crystal, space group, measured, functional, remark, result
Fe2Pt intermetallic, I41/amd, -, r2SCAN, -, largest atomic magnetic moment 3.14 μ_B; magnetisation μ0M 1.85 T; absolute spin polarisation at the Fermi level 60 %; energy change from FM to the most stable non-FM ordering 78 meV per magnetic atom
Heusler Co2FeGe, Fm-3m, saturation moment per atom 1.48 μB (Heusler), revTPSS, -, largest atomic magnetic moment 2.91 μ_B; magnetisation μ0M 1.48 T; absolute spin polarisation at the Fermi level 35 %; energy change from FM to the most stable non-FM ordering 108 meV per magnetic atom
Mg2Cr5C3, R3m, -, r2SCAN, -, largest atomic magnetic moment 2.03 μ_B; magnetisation μ0M 0.19 T; absolute spin polarisation at the Fermi level 5 %
MnTi2GeO6, P1, -, r2SCAN+U, -, largest atomic magnetic moment 4.13 μ_B; magnetisation μ0M 0.33 T; energy change from FM to the most stable non-FM ordering -20 meV per magnetic atom
copper vanadium oxide (Cu3VO5), P-1, -, r2SCAN+U, the magnetic order is undecided, largest atomic magnetic moment 0.57 μ_B; magnetisation μ0M 0.00 T; absolute spin polarisation at the Fermi level 0.00 %; energy change from FM to the most stable non-FM ordering -2 meV per magnetic atom
RuSiO5, P2, -, r2SCAN+rVV10, -, largest atomic magnetic moment 1.09 μ_B; magnetisation μ0M 0.07 T
SrCu2F6, P21/c, -, r2SCAN, -, largest atomic magnetic moment 0.74 μ_B; magnetisation μ0M 0.00 T; energy change from FM to the most stable non-FM ordering -22 meV per magnetic atom
CsMn2SbBr2, Cmm2, -, r2SCAN, -, largest atomic magnetic moment 4.35 μ_B; magnetisation μ0M 0.10 T; absolute spin polarisation at the Fermi level 73 %; energy change from FM to the most stable non-FM ordering -81 meV per magnetic atom
copper iron oxide (CuFe3O6), Ia-3, -, r2SCAN+U, the magnetic order is undecided, largest atomic magnetic moment 3.93 μ_B; magnetisation μ0M 0.00 T
nickel selenide (Ni2Se3), R-3, -, r2SCAN+rVV10, -, largest atomic magnetic moment 0.63 μ_B; magnetisation μ0M 0.04 T; absolute spin polarisation at the Fermi level 46 %
manganese arsenide (Mn3As2), P-3m1, "Mn3As2 (C2/m): ordered moment 4.48 μB (for Mn, give or take 0.13, the largest of four Mn sites, at 3 K, by neutron diffraction, on a powder), saturation moment per atom 0.1938 μB (magnetometry)", r2SCAN, -, largest atomic magnetic moment 4.30 μ_B; magnetisation μ0M 0.00 T; absolute spin polarisation at the Fermi level 0.00 %; energy change from FM to the most stable non-FM ordering -333.9 meV per magnetic atom
MoMn3AlAs4, Pm, -, r2SCAN+rVV10, the magnetic order is undecided, largest atomic magnetic moment 4.17 μ_B; magnetisation μ0M 0.74 T; absolute spin polarisation at the Fermi level 11 %; energy change from FM to the most stable non-FM ordering -1 meV per magnetic atom